Calculated properties

| formula | symmetry | system | theory | result | experiment |
|---|---|---|---|---|---|
| BaSi2 | P4332 | -1.2% biaxial strain in the (001) plane | SG4 | atomic volume 24 A^3/atom | unstrained BaSi2 (P-3m1): volume 25.20 Å³/atom (diffraction) |
| BeGa<sub>2</sub>Te<sub>4</sub> | I-4 | (001) biaxial strain, ε<sub>∥</sub> = +2%, ε<sub>⊥</sub> = 0 | PBEsol+D3(BJ) | hole eff. mass (directional harmonic avg.) 0.238 m_0 | - |